DFT results

PBEsol+U gives eskolaite (chromia) a largest single-site spin moment (m_max) of 2.658 μB. As measured, Cr2O3 (R-3c) has an ordered moment of 2.76 μB (corundum, for Cr).
DFT-PBE gives NiS (Fm-3m) (+3% uniaxial strain along [111]) a largest single-site spin moment (m_max) of 0.375 μB, an energy difference ΔE with respect to the unstrained lattice of 3.221 meV atom⁻¹ and a uniaxial stress σ (positive in tension) of 2.645 GPa. Experimentally, unstrained NiS (nickel arsenide structure, P63/mmc) has an ordered moment of 1.7 μB (for Ni, low-temperature antiferromagnetic phase).
DFT-PBEsol predicts that Mg₃MnO₄ (Pm3̄m, #221) (+2% biaxial (001) strain at constant perpendicular cell length) has a largest single-site spin moment (m_max) of 4.275 μB and a direction-averaged in-plane stress σ_ip (positive for tension) of 6.600 GPa.
DFT-PBE predicts that manganese telluride (MnTe) (Cmc2₁, #36) has a largest single-site spin moment (m_max) of 4.686 μB. In experiments on MnTe (P63/mmc), the ordered moment is 4.35 μB (single crystal, for Mn, single-crystal neutron diffraction at 90 K).
DFT-r2SCAN gives Li2NiMn3O8 (R-3m) (+0.5% biaxial strain in the (0001) plane) (remark: not the ground state) a largest single-site spin moment (m_max) of 2.582 μB. In the lab, unstrained LiNi0.5Mn1.5O4 (cation-ordered cubic spinel, P4332) shows an ordered moment of 2.8 μB (for Mn, 5 K, neutron powder diffraction).
revTPSS predicts that TiVO4 (Pmn21) has a largest single-site spin moment (m_max) of 0.968 μB.
DFT-PBE predicts that Y5Fe5Cd (Cmcm) has a largest single-site spin moment (m_max) of 1.750 μB.
PBE+U predicts that Sr₂Ca₂V₃O₁₀ (I4/mmm, #139) has a largest single-site spin moment (m_max) of 0.980 μB.
DFT-PBE gives VP₂O₇ (P2₁, #4) ((100)-plane biaxial strain: -1.2%) a largest single-site spin moment (m_max) of 0.786 μB, an energy difference ΔE with respect to the unstrained lattice of 2.010 meV atom⁻¹ and a direction-averaged in-plane stress σ_ip (positive for tension) of -2.004 GPa.
DFT-r2SCAN gives huntite-type LaFe₃B₄O₁₂ ((0001)-plane biaxial strain: +1.5%) (remark: not the ground state) a largest single-site spin moment (m_max) of 4.189 μB, an energy difference ΔE with respect to the unstrained lattice of 5.061 meV atom⁻¹ and a direction-averaged in-plane stress σ_ip (positive for tension) of 5.498 GPa.
WC predicts that nickel oxide (NiO) (R3̄m, #166) ((112̄0)-plane biaxial strain: -1.2%) has a largest single-site spin moment (m_max) of 1.288 μB. When unstrained NiO (rhombohedral, R-3m) is measured, the ordered moment is 2 μB (for Ni, neutron diffraction).
DFT-r2SCAN predicts that Cs2Cu3FeO4 (Ibam) has a largest single-site spin moment (m_max) of 3.810 μB.
PBE+U predicts that Rb₄MnCu₃F₁₂ (Amm2, #38) has a largest single-site spin moment (m_max) of 4.550 μB.
DFT-PBE gives H4NiO2BrCl (Cm) a largest single-site spin moment (m_max) of 1.500 μB.
DFT-r2SCAN gives bismuth ferrite (BiFeO₃) (R3c, #161) ((0001)-layered antiferromagnetic order) a largest single-site spin moment (m_max) of 3.726 μB. Experimentally, BiFeO3 (R3c) has an ordered moment of 3.9 μB (for Fe, give or take 0.2, including the spin that spreads onto neighbouring oxygen, at 5 K, by inelastic neutron scattering, on a single crystal).
DFT-r2SCAN predicts that spinel cobalt rhodite ((001)-plane biaxial strain: -2%) has a largest single-site spin moment (m_max) of 2.546 μB and a direction-averaged in-plane stress σ_ip (positive for tension) of -5.158 GPa. As measured, CoRh2O4 (Fd-3m) has an ordered moment of 3.11 μB (for Co, at 4 K, by neutron diffraction, on a powder).
DFT-PBE gives Lu₄MnGe₈ (Pmm2, #25) a largest single-site spin moment (m_max) of 2.170 μB.
DFT-HSE06 gives WVS₂Te₂ (P3m1, #156) a largest single-site spin moment (m_max) of 1.072 μB.
DFT-HSE06 predicts that CuAgCr2Ti2S8 (Imm2) (+2% uniaxial strain along [100]) has a largest single-site spin moment (m_max) of 3.033 μB.
DFT-HSE06 predicts that a 2D sheet of iron telluride (FeTe) (in the FeSe lattice) has a largest single-site spin moment (m_max) of 2.987 μB.
PBE+U gives FeZnSi₂O₆ (C2/c, #15) a largest single-site spin moment (m_max) of 3.760 μB.
DFT-HSE06 gives neodymium cuprate (Nd₂CuO₄) (I4/mmm, #139) a largest single-site spin moment (m_max) of 2.812 μB. Experiment gives Nd2CuO4 (I4/mmm) an ordered moment of 1.3 μB (for Nd, 0.4 K, neutron diffraction).
HSE03 gives PdCrO₂ (C2/m, #12) (+1.5% [010] uniaxial strain) a largest single-site spin moment (m_max) of 2.343 μB. In experiments on PdCrO2 (R-3m), the ordered moment is 2.2 μB (for Cr, at 2 K, by neutron diffraction, on a single crystal).
DFT (LDA) predicts that LiMn2S4 (I41/amd) (on the lattice of LiMn2Se4) has a largest single-site spin moment (m_max) of 3.282 μB.
PBE+U gives gadolinium nickelate (GdNiO₃) (Pnma, #62) a largest single-site spin moment (m_max) of 6.850 μB.
DFT-PBEsol gives BaTi3O6 (P4/mmm) (at 12 GPa) a largest single-site spin moment (m_max) of 1.413 μB.
DFT-PBEsol predicts that VGeO4 (I41md) has a largest single-site spin moment (m_max) of 0.988 μB.
DFT-PBE predicts that LaGdV2O8 (I-4m2) has a largest single-site spin moment (m_max) of 6.845 μB.
DFT-PBEsol gives tetragonal rutile vanadium dioxide (remark: doubtful) a largest single-site spin moment (m_max) of 0.802 μB.
DFT-PBE gives barium monoferrite (BaFe₂S₄) (+2% [100] uniaxial strain) a largest single-site spin moment (m_max) of 2.600 μB, an energy difference ΔE with respect to the unstrained lattice of 0.607 meV atom⁻¹ and a uniaxial stress σ (positive in tension) of 0.471 GPa.
DFT-r2SCAN gives Y2Ag3CrF12 (P3) a largest single-site spin moment (m_max) of 2.910 μB.
HSEsol predicts that Sr2OsGaO6 (Fm-3m) (remark: not the ground state) has a largest single-site spin moment (m_max) of 1.404 μB.